SnBaGe (Pnma, no. 62)
functional: DFT (r2SCAN)
volume per atom: 33.8 Å³ per atom

Bi2Sr4Te (I-42d, no. 122)
functional: DFT (r2SCAN)
volume per atom: 37.0 Å³ per atom

Th4CaP5 (I4/m, no. 87)
functional: DFT (r2SCAN)
volume per atom: 25.2 Å³ per atom

SnGeTeSe (R3m)
functional: r²SCAN+rVV10
volume per atom: 27.5 Å³ per atom

rock-salt GeSe (Fm-3m)
functional: r²SCAN+rVV10
volume per atom: 21.9 Å³ per atom
observed: GeSe (Pnma): volume = 22.91 Å³/atom (diffraction)

Nb5In2Si (I4/mcm)
functional: DFT (r2SCAN)
volume per atom: 18.1 Å³ per atom

hexagonal BaTiO3 (P63/mmc)
functional: hybrid DFT (HSE06)
volume per atom: 13.1 Å³ per atom
observed: volume = 13.21 Å³/atom (296 K, diffraction)

DyCu2Si2 (P4/nmm)
functional: DFT (r2SCAN)
volume per atom: 15.5 Å³ per atom